DFT results

| crystal | space group | system | functional | remark | result | experiment |
|---|---|---|---|---|---|---|
| VMo4Ge3 | C2/c | neutral Mo vacancy, 32-atom cell, from the pure elements | BEEF-vdW | doubtful: it includes the strain energy of another functional's geometry | defect formation enthalpy ΔH_f 1.14 eV | - |
| InCuFe2Se4 | I-42m | Zn substituting for In, 1 in 4 | DFT (r2SCAN) | - | computed highest occupied to lowest unoccupied eigenvalue gap 0.000 eV | - |
| MgHg2ZnTe4 | R3m, no. 160 | - | hybrid DFT (HSE06) | - | computed electronic band gap 0.73 eV | - |
| Sn2Te2Se | - | P substituting for Se in a sheet, 1 in 7 | DFT (r2SCAN) | doubtful | ΔE_sub 0.79 eV | - |
| LaScSn6 | P4/mmm, no. 123 | neutral Sc-on-Sn antisite (Sc_Sn) (next to 4 Sc and 8 Sn), 32-atom cell | DFT (r2SCAN) | - | density of states N(E) averaged over approximately E_F ± 0.4 eV 0.542 states/eV per atom | - |
| ScAsS (100) | P4/nmm, no. 129 | 10.9 Å film | HISS | - | computed electronic band gap 1.08 eV | - |
| CsRbAg6Te4 | C2/m | - | HISS | - | Θ_D (elastic) 103.3 K | - |
| YAu2 (001) | I4/mmm, no. 139 | 4.5 Å film | DFT (r2SCAN) | - | density of states N(E) averaged over approximately E_F ± 0.2 eV 0.649 states/eV per atom | - |
| InSiTe3 | P-31m | Au substituting for Te, 1 in 18 | hybrid DFT (HSE06) | - | computed largest spacing between adjacent energy levels near the Fermi level 0.463 eV; computed highest occupied to lowest unoccupied eigenvalue gap 0.000 eV | - |
| MgRuSi4 | Fmmm | - | hybrid DFT (HSE06) | - | density of states N(E) averaged over approximately E_F ± 0.4 eV 0.120 states/eV per atom | - |
| HgTl (110) | Pm-3m, no. 221 | 10.6 Å film | SG4 | - | γ_surf 0.30 J m-2 | - |
| UHg2 (11-20) | P6/mmm, no. 191 | 12.7 Å film | DFT (r2SCAN) | doubtful: it includes the strain energy of another functional's geometry | γ_surf 0.90 J m-2 | - |
| Ba3CaTe4 | Cmmm | Cl substituting for Te (next to 5 Ba and 1 Ca), 1 in 16 | DFT (r2SCAN) | - | lattice parameter a 9.701 Å; cell parameter along the b axis 13.83 Å; unit-cell edge length c 4.836 Å; average distance from the impurity site to the 6 nearest atoms 3.485 Å; volumetric strain based on volume per atom -1.462 % | - |
| Hf3AuCu2Zn3 | P31m | Ta substituting for Hf, 1 in 9 | DFT (PBEsol) | - | density of states N(E) averaged over approximately E_F ± 0.4 eV 0.571 states/eV per atom | - |
| CsK3NiO4 | Cm | - | DFT (PBEsol) | - | magnetization M 0.22 μ_B/atom | - |
| potassium tetrafluoropalladate(II) (K2PdF4) | C2/m, no. 12 | (110) slab, 15.0 Å film | DFT (r2SCAN) | - | ionization energy 4.91 eV | - |
| Pt3Zn2 | - | film, in (0001) orientation,, about 11 Å thick ({111} on the underlying cubic axes), with Ni for the outermost Pt | DFT (r2SCAN) | - | WF 4.55 eV | - |
| titanium trichloride (TiCl3) | C2/c, no. 15 | 2D sheet, 1 layer | DFT (r2SCAN) | - | largest on-site spin moment 0.878 μ_B | - |
| SrIn5 | P6/mmm | (10-10) surface, 4.5 Å film | DFT (LDA) | doubtful | density of states N(E) averaged over approximately E_F ± 0.2 eV 0.596 states/eV per atom | - |
| Ga5AlNP5 | Pm, no. 6 | neutral P-site vacancy (V_P) (site 5 of 5), 24-atom cell | DFT (r2SCAN) | doubtful | net spin magnetisation per cell 0.236 μ_B; largest on-site spin moment 0.025 μ_B | - |
| α-PbO2-type tin dioxide | - | Be at the Sn position (Be_Sn), 1 in 8 | DFT (PBEsol) | - | computed largest spacing between adjacent energy levels near the Fermi level 0.823 eV; computed highest occupied to lowest unoccupied eigenvalue gap 0.230 eV | SnO2 (Pbcn): band gap 3.74 eV (film, optical transmission) |
| Zr2Pd4ZnAl (10-10) | P-3m1, no. 164 | 3.7 Å film | vdW-DF3-opt2 | doubtful: it includes the strain energy of another functional's geometry | γ_surf 2.20 J m-2 | - |
| Fe4As4Te3Se | P1, no. 1 | - | DFT (r2SCAN) | - | mean Se–neighbor distance (4 nearest neighbors) 2.554 Å | - |
| HfTiTe4 | Imma, no. 74 | - | PET-OMAD-S (machine-learned potential) | - | incompressibility 38 GPa | - |